First-principles data

CuZnS2 (P-4m2, no. 115) / DFT (r2SCAN) / density of states N(E) averaged over approximately EF ± 0.2 eV: 0.645 states/eV per atom / Fermi-surface average of vF: 3.352 10⁵ m/s
ZnSnO2 (P4mm, no. 99) / r2SCAN+D3(BJ) / electron band mass: 0.52 mₑ
SrMgS2 (P4/mmm, no. 123) / MACE-MPA-0 (machine-learned potential) / lowest zone-centre optic mode frequency (negative when imaginary): -137.6 cm⁻¹
L12 SnNi3 (Pm-3m, no. 221) / DFT (LDA) (remark: doubtful) / density of states N(E) averaged over approximately EF ± 0.2 eV: 0.458 states/eV per atom
zinc-blende CuO / WC / density of states N(E) averaged over approximately EF ± 0.2 eV: 1.147 states/eV per atom / Fermi-surface average of vF: 2.827 10⁵ m/s
AgCo (P3m1) / DFT-PBEsol / density of states N(E) averaged over approximately EF ± 0.2 eV: 0.586 states/eV per atom / Fermi-surface average of vF: 4.673 10⁵ m/s / electron spin polarization in an energy window around EF: -48.32 % / maximum spin magnetic moment on a single atom: 1.694 μ_B
Ba2CoGe2O7 (P-421m, no. 113) / DFT (r2SCAN) / calculated band gap on the k-point mesh, which may exceed the true gap (0 if below 0.1 eV): 1.73 eV
CsCoCl3 (P63/mmc), no spin / r2SCAN+rVV10 (remark: doubtful: it includes the strain energy of another functional's geometry) / E − E(FM start): 1262 meV per Co atom
rock-salt ZnO, -0.8% biaxial strain parallel to (001) / RPBE / electron band mass: 0.20 mₑ; vs experiment: unstrained ZnO (phase not stated): electron mass = 0.24 m_e (single crystal, bare mass, above LO phonon frequency, Faraday effect)
AgInSe2 (R-3m, no. 166) / DFT (r2SCAN) / mean atomic volume: 22.6 Å3/atom; vs experiment: AgInSe2 (I-42d): volume = 27.00 Å³/atom (diffraction)
InSe (I4/mcm) / PET-OMAD-S (machine-learned potential) (remark: without LO-TO splitting) / maximum zone-center phonon frequency (no LO-TO splitting): 230 cm⁻¹; vs experiment: InSe (γ (3R), R3m): highest zone-centre phonon = 225 cm⁻¹ (single crystal, A1 nonpolar mode, Raman scattering)
Sr2IrNiO6 (I4/m), at 12 GPa / MACE-MPA-0 (machine-learned potential) / mean atomic volume: 11.8 Å3/atom